Computed values

With DFT (PBEsol), we obtain for Pt3Mg2Ca (P4/mmm) an average volume per atom of 16.7 Å3/atom.
With DFT (PBEsol), we obtain for Sn3TiC4 (R3m) a reciprocal of the direction-averaged inverse hole effective mass of 0.466 m₀, a Voigt–Reuss–Hill shear modulus of 71.10 GPa, an E_Hill of 183.1 GPa, a single-crystal elastic constant C11 of 272.0 GPa and a single-crystal elastic constant C12 of 97.59 GPa.
Calculations on HfZn2O4 (C2/m) (-0.5% (010) biaxial strain) with HSE06 hybrid DFT yield an average volume per atom of 12.8 Å3/atom.
With DFT (PBEsol), we obtain for LaAgMo2O8 (I-4) (remark: without LO-TO splitting) a highest optical phonon frequency at Γ of 874 cm⁻¹.
Calculations on hexagonal Al4SiC4 (-1.5% (0001) biaxial strain) with r2SCAN meta-GGA yield an average volume per atom of 10.9 Å3/atom. Experimentally, unstrained Al4SiC4 (P63mc) has a volume of 11.20 Å³/atom (298 K, diffraction).
Calculations on Zn2Cd2S3Se (Pm) with r2SCAN+D4 yield an effective mass of electrons of 0.16 m₀.
With HSE06 hybrid DFT, we obtain for AuSbO4 (I-4) a calculated band gap E_g of 3.38 eV.
With r2SCAN meta-GGA, we obtain for InPdZr (Cmcm) a calculated band gap E_g of 0.00 eV.
Calculations on MgK2GeCl6 (R-3) with HSE06 hybrid DFT yield a calculated band gap E_g of 4.30 eV.
With vdW-DF3-opt2, we obtain for Ag2CaCl4 (C2/m) a formation enthalpy of -1.42 eV/atom.
With r2SCAN meta-GGA, we obtain for TaLaO4 (I4_1/a) (external pressure of 1.5 GPa) a min. optical phonon freq. at Γ (imag. as negative) of 63.97 cm⁻¹, an average high-frequency dielectric constant of 4.178, a mean long-wavelength refractive index of 2.044 and a refractive index difference n_e − n_o of -0.034. In experiments on TaLaO4 (monoclinic P21/c) at ambient pressure, the electronic permittivity is 4.63 (ceramic, 300 K, infrared reflectivity fit).
Calculations on ZnCd7Se8 (P3m1) with r2SCAN meta-GGA yield a lattice parameter along the a axis of 4.292 Å, a unit-cell edge length c of 28.17 Å, a ρ_calc of 5.484 g/cm3 and an average distance from each atom to its closest neighbor of 2.616 Å.
Calculations on SnLi2K2Te4 (Fmm2) (+2.4% (001) biaxial strain) with MACE-MPA-0+D3(BJ) (machine-learned potential) yield a total energy per atom referenced to zero strain of 4.752 meV atom⁻¹ and an average in-plane normal stress (+ tensile, − compressive) of 0.993 GPa.
Calculations on TlPt3 (Pm-3m) with optPBE-vdW yield a shear sound speed (polycrystalline) of 1.534 km s⁻¹ and a Debye temperature from elastic constants of 198.7 K.
With rMS-RPBEl, we obtain for SrMg5As4 (P-3m1) a reciprocal of the direction-averaged inverse hole effective mass of 0.247 m₀.
With DFT (PBEsol), we obtain for AlMn2Ge (I4mm) (-1% uniaxial deformation along [110]) (remark: without LO-TO splitting) a highest optical phonon frequency at Γ of 433 cm⁻¹.
With HSE06 hybrid DFT, we obtain for CsRbAg2Se2 (P4mm) a calculated E_g (direct) of 1.531 eV.
With rVV10, we obtain for TiPtSSe3 (Pm) (+0.75% biaxial strain in the (100) plane) a calculated band gap E_g of 0.00 eV.
Calculations on B4N2PAs (P3m1) with WC yield a near-Fermi-level density of states (DOS, window half-width ≈ 0.2 eV) of 0.021 states/eV per atom.
With MACE-MPA-0 (machine-learned potential), we obtain for TlPbCsCl6 (P312) (+2% (11-20) biaxial strain) an average volume per atom of 42.2 Å3/atom.
With HSE06 hybrid DFT, we obtain for Ca6Se3TeS2 (C2/m) (remark: doubtful: it includes the strain energy of another functional's geometry) a mixing enthalpy with respect to R-3m Ca2SeTe and R-3m Ca2SeS of 19.63 meV atom⁻¹.
With DFT (PBEsol), we obtain for Pd7Ti (Fm-3m) (+1.5% (001) biaxial strain) a min. optical phonon freq. at Γ (imag. as negative) of 33.20 cm⁻¹.
With DFT (PBEsol), we obtain for BaSeBr (Immm) (-3% uniaxial deformation along [010]) a calculated E_g (direct) of 1.637 eV.
Calculations on Pt2HfSe4Te2 (P-3m1) with r2SCAN+SOC (remark: doubtful) yield a near-Fermi-level density of states (DOS, window half-width ≈ 0.2 eV) of 0.293 states/eV per atom.